## CdLi₂Si (P6̄m2)
SCAN results
formation energy from the elements: 0.31 eV per atom

## In₄S₃Se (Pm)
DFT (PBEsol) results
shear sound speed (polycrystalline): 1.899 km/s
Debye temperature derived from elastic moduli: 218.2 K

## TaVMoO8 (P1), P1 order with 100% unlike pairs
DFT-LDA results
remark: doubtful: it includes the strain energy of another functional's geometry
energy difference ΔE with respect to the Cm ordered configuration: 6.563 meV atom⁻¹

## dihafnium sulfide (Hf₂S) (P6₃/mmc), +0.5% biaxial strain in the (11-20) plane
DFT (PBE) results
lattice parameter along the a axis: 3.396 Å
length of lattice vector c: 11.87 Å
mass per unit volume: 10.95 g/cc
mean nearest-neighbour distance: 2.640 Å
shortest Hf–neighbor distance in the first coordination shell: 2.640 Å
maximum first-shell Hf–neighbour separation r_max: 2.644 Å
experiment: unstrained Hf2S (P63/mmc): a = 3.37, c = 11.79 Å (X-ray diffraction), density = 11 g/cm³ (x-ray)

## CdMgSTe (P3m1), +3% biaxial strain in the (0001) plane
r2SCAN meta-GGA results
cell volume per atom: 30.1 Å³ per atom

## CaTiO3 (Pm-3m), on the lattice of PbTiO3
GW (G0W0 from LDA) results
calculated band gap: 3.28 eV
experiment: unstrained CaTiO3 (perovskite, Pnma): band gap = 3.49 eV (commercial sample)

## MgS₂Sn (P4mm)
GW (G0W0 from PBEsol) results
calculated direct gap Eg,dir: 1.962 eV

## PZO (PbZrO₃) (P4mm)
DFT (PBEsol) results
CBM effective mass: 0.32 mₑ

## Mo₂Nb₂S₅Se₃ (P3m1), +1.6% biaxial strain in the (0001) plane
r2SCAN+D3(BJ) results
lattice strain Δd/d0 of the (0001) planes: -0.511 %

## GeSi₃W₂ (C2/m)
DFT (PBEsol) results
cell volume per atom: 13.8 Å³ per atom

## Al₂NiTa (I4/mmm)
optB88-vdW results
cell volume per atom: 15.0 Å³ per atom

## Na3SbSe3 (P213)
DFT (PBE) results
cell volume per atom: 26.8 Å³ per atom